Calculated properties

wurtzite BeO in P6_3mc, [1-100] axis strained uniaxially by +2.4% by SevenNet-0 (machine-learned potential) → atomic volume 7.1 Å3/atom; vs measured: unstrained BeO (P63mc): volume 6.90 Å³/atom (diffraction)
Al2Ga2N2AsSb in Pmm2 by mBEEF → atomic volume 18.1 Å3/atom
La4SeO in Cm by DFT (PBEsol) → atomic volume 29.1 Å3/atom
LiRh in P-6m2 by r²SCAN+rVV10 → atomic volume 13.0 Å3/atom
Ga5N2PAs2 in R3m by PET-OMAD-S (machine-learned potential) → atomic volume 17.3 Å3/atom
BaZn2Al3 in P6/mmm by DFT (LDA) → atomic volume 19.5 Å3/atom
V2CGe MAX phase by BLYP → atomic volume 12.5 Å3/atom
Co5Al4Ge in P4/mmm, [001] axis strained uniaxially by +1% by BEEF-vdW → atomic volume 11.8 Å3/atom
SnPtO4 in Cmmm by DFT (PBEsol) → atomic volume 11.5 Å3/atom
Sr3Fe2O5 in Immm, at 4 GPa by DFT (PBEsol) (remark: doubtful) → atomic volume 13.0 Å3/atom
Y4Sc in I4/m by DFT (PBEsol) → atomic volume 29.3 Å3/atom
Y2Si in R-3m by mBEEF → atomic volume 30.6 Å3/atom
cubic perovskite KTaO3, Pm-3m starting model by PET-OMAD-S (machine-learned potential) → atomic volume 12.7 Å3/atom; vs measured: volume 12.69 Å³/atom (298 K, diffraction)
Zn2CdGe3As6 in C2 by PET-MAD-S 1.6 (machine-learned potential) → atomic volume 23.5 Å3/atom
CuAuSn8 in C222 by DFT (LDA) → atomic volume 23.6 Å3/atom
InGa3N3As in Cm by DFT (r2SCAN) → atomic volume 14.7 Å3/atom
ThCdNAs in R-3m, [11-20] axis strained uniaxially by +1.5% by DFT (PBEsol) → atomic volume 20.4 Å3/atom
4H-Cu in P6_3/mmc by GFN1-xTB (tight binding) → atomic volume 14.0 Å3/atom; vs measured: Cu (Fm-3m): volume 11.81 Å³/atom (diffraction)
NaMg2AlS4 in I-42m by PET-OMat-S (machine-learned potential) → atomic volume 23.2 Å3/atom
Ga5As4Sb in R3m, at 6 GPa by BEEF-vdW → atomic volume 23.2 Å3/atom
CaZn3Al in I4mm by optB88-vdW → atomic volume 19.0 Å3/atom
Cs3KLi2P2 in Pm by PBEsol+D3 → atomic volume 31.3 Å3/atom
TiNb3Al4 in Pm by hybrid DFT (HSE06) → atomic volume 16.4 Å3/atom
TaCo3S4 in P-43m by MACE-MPA-0 (machine-learned potential) (remark: not the ground state) → atomic volume 17.7 Å3/atom